DFT results

When berthierite (FeS4Sb2) is calculated with r2SCAN+rVV10, the calculated smallest direct gap is 0.66 eV.
Experimentally, CdSiP2 (I-42d) has a formation enthalpy of -108.8 kJ/mol. We ran PBE on cadmium silicon phosphide chalcopyrite and found that its ΔH_f is -0.2 eV/atom.
Experiment gives BAs (F-43m) a highest zone-centre phonon of 698 cm⁻¹ (zinc blende, single crystal, 294 K, Raman spectroscopy). We ran SCAN on cubic boron arsenide (space group F-43m, cubic) (remark: without LO-TO splitting) and found that its top zone-centre optical mode is 702 cm^-1.
Measurements on AsI3 (R-3) find a formation enthalpy of -58.2 kJ/mol (D0_5, trigonal, 298 K). We ran optB86b-vdW on AsI3 (space group R-3) (remark: it relaxed far from the starting structure) and found that its ΔH_f is -0.2 eV/atom.